Computed values

- Cr3Au5 (Cmmm), at 4 GPa: DFT (PBEsol) (remark: not the ground state) longest distance from Cr to its first shell of neighbours 3.098 Å, change in volume -2.729 %
- GeCl<sub>2</sub>Br<sub>2</sub> (No. 15), at 3 GPa: MVS calculated smallest direct gap 4.393 eV
- C<sub>4</sub>H<sub>12</sub>CuN<sub>2</sub>O<sub>6</sub> (No. 15): HSE06+D3(BJ) largest spin moment on one atom 0.751 μB
- NaLiAuF6 (P-31c), on the lattice of NaLiCuF6: BLYP (remark: doubtful: the average over energy may be far from the value at the Fermi level itself, and can even change the other way) density of states within about 0.4 eV of the Fermi level 0.609 states/eV per atom
- calcium nitride (No. 164): DFT (PBEsol) formation energy -0.80 eV per atom [lab value: Ca3N2 (Ia-3): formation enthalpy -439 kJ/mol (by oxide melt drop solution calorimetry)]
- Ba<sub>3</sub>MoO<sub>6</sub> (No. 12), [100], [010] shear strain component = +4.5%: DFT (r2SCAN) mean electron effective mass 0.89 electron masses
- ZrPd5Ga (P4/mmm), +2% uniaxial strain along [001]: DFT (PBEsol) density of states within about 0.2 eV of the Fermi level 0.185 states/eV per atom, energy relative to the unstrained cell 2.259 meV/atom, uniaxial stress, positive in tension 2.367 GPa
- C10H12N4O5Te (P1): mBJ (remark: doubtful) mean electron effective mass 5.33 electron masses
- InTe (Fm-3m), +2.4% uniaxial strain along [111], other dimensions held: hybrid DFT (HSE06) calculated band gap 0.00 eV [lab value: unstrained InTe (tetragonal TlSe-type, I4/mcm): band gap 0.4 eV (77 K, scanning tunnelling spectroscopy)]
- NaCaLuH<sub>6</sub> (No. 174): optB86b-vdW mean electron effective mass 1.08 electron masses
- Pt<sub>3</sub>Cu<sub>2</sub>Zn<sub>3</sub> (No. 71): SevenNet-l3i5 (machine-learned potential) lowest optical phonon at the zone centre (negative if imaginary) -57.01 cm⁻¹
- Ag<sub>3</sub>Sn (No. 194): revTPSS volume 18.1 Å³ per atom [lab value: Ag3Sn (Pmmn): volume 18.49 Å³/atom (diffraction)]
- KYbBr<sub>3</sub> (No. 221): DFT (PBEsol) volume 34.2 Å³ per atom
- rhombohedral aluminum carbide, [0001], [11-20] shear strain component = +1.12%: DFT (PBEsol) hole mass (harmonic mean over directions) 0.726 m_e, energy relative to the unstrained cell 0.473 meV/atom, shear stress 1.179 GPa
- Fe<sub>2</sub>CoNi (No. 123), (110) in-plane biaxial strain of -4.5%, no out-of-plane cell relaxation: DFT (PBEsol) net magnetic moment 1.86 μB per atom
- BaIn<sub>2</sub>O<sub>4</sub> (No. 11): DFT (PBEsol) formation energy -2.02 eV per atom
- TaCo (Pm-3m): DFT (r2SCAN) (remark: not the ground state) density 13.76 g/cm³, mean distance to the nearest neighbour 2.659 Å, lattice constant a 3.071 Å, mean distance from the Co site to its 8 nearest neighbours 2.659 Å
- SrScF<sub>5</sub> (No. 71): hybrid DFT (HSE06) volume 17.7 Å³ per atom
- carbon disulfide (No. 136), at 4 GPa: SevenNet-0+D3(BJ) (machine-learned potential) (remark: doubtful: it relaxed to a cell whose proportions differ from the given one's by over 8%) elastic constant C44 5.46 GPa, Poisson's ratio (Hill average) 0.413
- InCuFe2Te4 (I-42m): PBEsol+DMFT largest lasting moment of a d shell in the paramagnet 2.723 μB, largest instantaneous moment of a d shell 2.862 μB
- Mn<sub>3</sub>GeSn<sub>2</sub> (No. 191), spin-unpolarized: TPSS volume 16.4 Å³ per atom
- thallium hexachlorostannate (No. 225): DFT (PBEsol) volume 26.7 Å³ per atom [lab value: volume 27.53 Å³/atom (diffraction)]
- Pb<sub>3</sub>STe<sub>2</sub> (No. 71): GLLB-SC (remark: doubtful) mean electron effective mass 0.18 electron masses
- Ta<sub>2</sub>Mn<sub>3</sub>Al (No. 123): rMS-RPBEl volume 13.6 Å³ per atom
- SnZn2F6 (P-62m): SCAN mean electron effective mass 0.50 electron masses
- SnHg<sub>2</sub>Zn<sub>2</sub>S<sub>5</sub> (No. 20): DFT-LDA (remark: doubtful: the gap is so narrow that the bands may be inverted) hole mass (harmonic mean over directions) 0.915 m_e
- beta-manganese monoboride, (010) in-plane biaxial strain of +1.5%, no out-of-plane cell relaxation: DFT-LDA calculated band gap 0.00 eV [lab value: unstrained MnB (Pnma): band gap 0 eV (a metal, no gap)]
- In<sub>2</sub>Al<sub>2</sub>NAs<sub>3</sub> (No. 38), [100], [001] shear strain component = +4.5%: hybrid DFT (HSE06) (remark: doubtful: the average over energy may be far from the value at the Fermi level itself, and can even change the other way) density of states within about 0.2 eV of the Fermi level 0.060 states/eV per atom
- In3Al2Sb3P2 (C2/m): DFT (r2SCAN) calculated band gap 0.00 eV
- MgSn3S4 (R-3m), on the lattice of MgPb3S4: DFT (r2SCAN) bulk modulus 49 GPa
- C2H8IN (C2/m), at 4.5 GPa: optB88-vdW volume 9.0 Å³ per atom
- Ga<sub>2</sub>Al<sub>2</sub>NP<sub>3</sub> (No. 156), +3% strain along the [0001] axis, no transverse cell relaxation: DFT (r2SCAN) energy relative to the unstrained cell 10.87 meV/atom, uniaxial stress, positive in tension 6.428 GPa